Computed values

1. orthorhombic CaSO (No. 44): HSE06 lattice parameter a 4.224 Å, b 5.755 Å, lattice constant c 4.528 Å, volumetric mass density 2.659 g cm⁻³, mean distance to the closest neighbouring atom 1.877 Å
2. cubic MgScRhPt (No. 216): MACE-MPA-0 (machine-learned potential) volume per atom 16 Å3/atom
3. SrCu2O2 (I41/amd): PBEsol (remark: doubtful) volumetric mass density 5.705 g cm⁻³, lattice constant c 9.779 Å [measured: density 5.51 g/cm³ (single crystal, direct density measurement), a = 5.469, c = 9.826 Å (powder)]
4. beta-cristobalite-type GeO2 (No. 122): PBEsol GH 17.00 GPa, VRH-averaged elastic modulus E 42.02 GPa, elastic stiffness c11 59.68 GPa, elastic stiffness c12 -6.36 GPa, elastic stiffness c13 22.43 GPa [measured: GeO2 (amorphous, vitreous): shear modulus 18.9 GPa (77 K), Young's modulus 43.3 GPa (298 K)]
5. cubic Ba4AsS3 (No. 221): PET-MAD-S 1.6 (machine-learned potential) (remark: without LO-TO splitting) highest-frequency Γ mode without LO–TO splitting 175 cm⁻¹
6. monoclinic HfTa2W8 (No. 12): HSEsol calculated energy band gap 0.0 eV
7. tetragonal Co3Ni5 (No. 123), same cell size and shape as Co3Cu5: HSE06 calculated energy band gap 0.0 eV
8. orthorhombic BaCa2Pb (No. 63): r2SCAN-L (remark: doubtful: it includes the strain energy of another functional's geometry) heat of formation -0.5 eV per atom
9. tetragonal Rb5AgO2Se (No. 123): evGW@r2SCAN calculated energy band gap 3.4 eV
10. tetragonal Ti4NbN5 (No. 139): MACE-MPA-0 (machine-learned potential) elastic stiffness c44 106.6 GPa, polycrystalline Poisson's ratio ν (Hill average) 0.260, vL (polycrystal) 8.691 km s⁻¹, polycrystalline transverse sound velocity 4.948 km s⁻¹, θD from elastic constants 764.0 K
11. RuCu5Pd3 (Imm2): SevenNet-0 (machine-learned potential) heat of formation 0.0 eV per atom
12. trigonal In2AgAu3Sn3 (No. 156): PET-OMat-S (machine-learned potential) heat of formation -0.2 eV per atom
13. cubic Cd3GeTe4 (No. 221): PBEsol (remark: without LO-TO splitting) highest-frequency Γ mode without LO–TO splitting 130 cm⁻¹
14. rhombohedral CsLuO2 (No. 166): PBEsol harmonic mean of the directional hole effective masses 1.033 m_e
15. cubic Au7Co (No. 225): HSE06 (remark: not the ground state) calculated energy band gap 0.0 eV
16. Np2Rh2Sn (P4/mbm): PET-OMat-S (machine-learned potential) (remark: without LO-TO splitting) highest-frequency Γ mode without LO–TO splitting 145 cm⁻¹
17. tetragonal TiCoNi2 (No. 123), +2% biaxial strain parallel to (001): WC net magnetic moment μ 0.2 μB/atom
18. orthorhombic BaSi2 (No. 62), +1.5% biaxial strain parallel to (010): GLLB-SC calculated energy band gap 1.8 eV [measured: unstrained BaSi2 (Pnma): band gap 1.3 eV]
19. Gd3SnS (Pm-3m): MACE-MPA-0 (machine-learned potential) heat of formation -1.0 eV per atom
20. orthorhombic MoInO4 (No. 65): PBEsol+DMFT largest persistent d-electron local moment in the paramagnet 0.927 μB, largest instantaneous d-shell magnetic moment 1.650 μB
21. monoclinic ordered Si2.5Sn1.5C (No. 8): r2SCAN electronic density of states near the Fermi level (within about 0.2 eV) 0.180 states/eV per atom
22. trigonal CaZnTeSO8 (No. 156): HSE06 calculated minimum vertical band gap 4.294 eV
23. orthorhombic Hf2Ti2N (No. 65): r2SCAN heat of formation -0.8 eV per atom
24. triclinic C20H10N2 (No. 2), external pressure of 1.5 GPa: LDA harmonic mean of the directional hole effective masses 2.565 m_e
25. trigonal CsAlAsH (No. 156), +1.6% biaxial strain parallel to (0001): SCAN calculated energy band gap 2.1 eV
26. monoclinic C34H28N4 (No. 12), external pressure of 1.5 GPa: r2SCAN+D3(BJ) calculated minimum vertical band gap 1.037 eV
27. monoclinic ScWMo4 (No. 12), uniaxial strain ∥ [001]: +2%: r2SCAN electronic density of states near the Fermi level (within about 0.2 eV) 0.670 states/eV per atom, strain energy per atom 5.994 meV per atom, uniaxial normal stress (compression negative) 5.771 GPa
28. tetragonal Ca7Bi3O2 (No. 139), +2.4% biaxial strain parallel to (001): r2SCAN volume per atom 25 Å3/atom
29. orthorhombic Ga2PN (No. 26): HSE06 calculated energy band gap 1.0 eV
30. triclinic CoTeCl (No. 2), same cell size and shape as CoSeCl: r2SCAN+rVV10 (remark: doubtful) harmonic mean of the directional hole effective masses 1.307 m_e
31. monoclinic ordered GeSe0.25Te0.75 (No. 6), uniaxial strain ∥ [100]: +1.6%: rev-vdW-DF2 volume per atom 27 Å3/atom
32. C13H6Se12 (P-1), on the lattice of C13H6S12: PBEsol+D3(BJ) electronic density of states near the Fermi level (within about 0.4 eV) 0.074 states/eV per atom